We ran PBE on FePt (R-3m) and found that its magnetic moment per atom is 1.62 μB/atom. Measurements on FePt (P4/mmm) find a net moment of 1.7 μB/atom.

When NbW3S4Se4 (P3m1, #156) is calculated with GFN1-xTB (tight binding), the minimum optical phonon frequency ω_min at the Γ point (imaginary modes negative) is 10.12 1/cm.

When Sb2Se3 (Pnma) (+1.5% biaxial strain in the (100) plane) is calculated with PET-MAD-S 1.6+D3(BJ) (machine-learned potential), the strain energy E_s is 2.148 meV atom⁻¹ and the half-trace of the in-plane stress tensor (compression negative) is 0.810 GPa.

When TlAl2CAs (P4mm, #99) (+1% biaxial strain in the (001) plane) is calculated with PBEsol (remark: doubtful), the density of states within about 0.2 eV of the Fermi energy is 0.088 states/eV per atom.

We ran LDA on TaW3S2Se6 (Pm, #6) (-1.5% uniaxial strain along [001]) and found that its density of states within about 0.4 eV of the Fermi energy is 0.258 states/eV per atom, its strain energy E_s is 1.234 meV atom⁻¹ and its applied uniaxial stress (σ > 0 for tension) is -1.447 GPa.

When ordered Ga0.5Al0.5As0.5Sb0.5 (R3m, #160) (on the lattice of GaAlPSb) is calculated with PET-OMat-S+D3(BJ) (machine-learned potential), the minimum optical phonon frequency ω_min at the Γ point (imaginary modes negative) is 43.13 1/cm.

When TaNbS5 (I4mm) (at 2 GPa) is calculated with PBEsol, the relative volume change is -3.627 %.

We ran PBE on LiPbN (P42/mmc) (at 3 GPa) and found that its mean atomic volume is 16.5 Å³/atom.

We ran mBJ on KFeTe2 (C2/c, #15) (+3% biaxial strain in the (010) plane) and found that its maximum atom-resolved spin moment is 3.298 Bohr magnetons.

We ran PBE on tetragonal WSi2 (I4/mmm) (-0.75% uniaxial strain along [100]) and found that its minimum optical phonon frequency ω_min at the Γ point (imaginary modes negative) is 255.3 1/cm.

When BaSnHf2O6 (Pmm2) is calculated with PBE0@PBE, the theoretical E_g^dir is 4.941 eV.

We ran PBE on SnTeO4 (Cmmm, #65) and found that its m_h* (harmonic average over directions) is 0.619 m₀.